DFT results

HISS run on AlHf4N4 (aluminum hafnium nitride) (I4/m) finished: calculated band gap = 0.00 eV
HSE06 run on GaAs (Cmc21) finished: calculated band gap = 1.36 eV [measured: GaAs (F-43m): band gap = 1.43 eV (bulk)]
HSE06 run on Y-Ru-Au compound Y3Ru2Au (P4/mmm), +1.5% uniaxial strain along [100] finished: calculated band gap = 0.00 eV
HSE06 run on Rb2TeS2 (Cmc21) finished: calculated band gap = 2.00 eV
DSH+SOC run on Al4Si3GeP4 (Cm) finished: calculated band gap = 1.60 eV
TPSS run on SrHfO3 (strontium hafnium oxide) (R-3c), on the lattice of SrTiO3 finished: calculated band gap = 4.58 eV [measured: unstrained SrHfO3 (cubic perovskite, Pm-3m): band gap = 6.1 eV]
MGGAC run on 2H-GaP, -0.75% biaxial strain in the (11-20) plane finished: calculated band gap = 2.05 eV [measured: GaP (P63mc): band gap = 2.19 eV (nanostructure, film, 10 K, photoluminescence excitation)]
GW (G0W0@r²SCAN) run on Sn5CdS6 (tin cadmium sulfide) (C2/m) finished: calculated band gap = 0.43 eV
WC run on CdAs2 (cadmium arsenide) (I4122), -3% biaxial strain in the (001) plane finished: calculated band gap = 0.00 eV [measured: unstrained CdAs2 (I4122): band gap = 1.0 eV (298 K)]
LDA (VWN) run on HfMoS2Te2 (P-6m2) finished: calculated band gap = 0.00 eV
HSE06 run on CaHfO3 (calcium hafnium oxide) (R-3) finished: calculated band gap = 6.76 eV
PBEsol+SOC run on ordered V3Al0.5Ga0.5 (Pm-3) finished: calculated band gap = 0.00 eV
DD-RSH-CAM run on ordered Mg0.75Zn0.25O (I-42m) finished: calculated band gap = 6.30 eV
PBEsol run on In5P3SO2 (Pmm2) finished: calculated band gap = 0.00 eV
rVV10+SOC run on Ba2HfS2Se2 (I4/mmm), -1.2% biaxial strain in the (001) plane finished: calculated band gap = 0.58 eV
r2SCAN run on LuGa2Ge2 (I4/mmm) finished: calculated band gap = 0.00 eV